First-principles data

TiWMoCo (space group Imm2) by r2SCAN => cell volume per atom 14.8 Å³/atom
NaSrZnBi (space group F-43m) by HSE06 => cell volume per atom 30.0 Å³/atom
lautite (CuAsS) (space group Pnma) by PBEsol => cell volume per atom 18.9 Å³/atom [observed: volume = 19.35 Å³/atom (298 K, diffraction)]
Zn2CrWN4 (space group P3m1), 2 + 2 superlattice by PET-OMat-S (machine-learned potential) => cell volume per atom 10.1 Å³/atom
Cu2AlB2 (space group Cmmm) by PBEsol => cell volume per atom 10.4 Å³/atom
KRbCu2C4 (space group P4/mmm), m/n superlattice, m = 1, n = 1 by PBEsol => cell volume per atom 23.3 Å³/atom
Ta3W3Au2 (space group R32), m/n superlattice, m = 1, n = 1 by PBEsol => cell volume per atom 16.6 Å³/atom
VMnCr (space group Cmmm), m/n superlattice, m = 1, n = 1 by r2SCAN => cell volume per atom 11.5 Å³/atom
Sr3Ca3SeTeS4 (space group P1), m/n superlattice, m = 1, n = 1 by PBEsol => cell volume per atom 26.5 Å³/atom
Ti2Ge (space group I4/mcm) by PET-OMat-S (machine-learned potential) => cell volume per atom 16.4 Å³/atom
Ti2Sb (space group P63/mmc) by PBEsol => cell volume per atom 17.6 Å³/atom
2H-YCuO2 (space group P63/mmc) by PBEsol => cell volume per atom 15.0 Å³/atom
AuCu3 (space group I4/mmm) by PBEsol => cell volume per atom 12.8 Å³/atom [observed: AuCu3 (Pm-3m): volume = 13.08 Å³/atom (diffraction)]
FeCoSi (space group Pnma) by HSE06 (remark: doubtful: it relaxed to a cell whose proportions differ from the given one's by over 8%) => cell volume per atom 11.6 Å³/atom
θ-TaN (space group P-6m2) by AM05 => cell volume per atom 10.6 Å³/atom [observed: volume = 10.78 Å³/atom (diffraction)]
Ca2Pb4Te3Se3 (space group Pmmn), m/n superlattice, m = 2, n = 2 by HSE06 => cell volume per atom 31.4 Å³/atom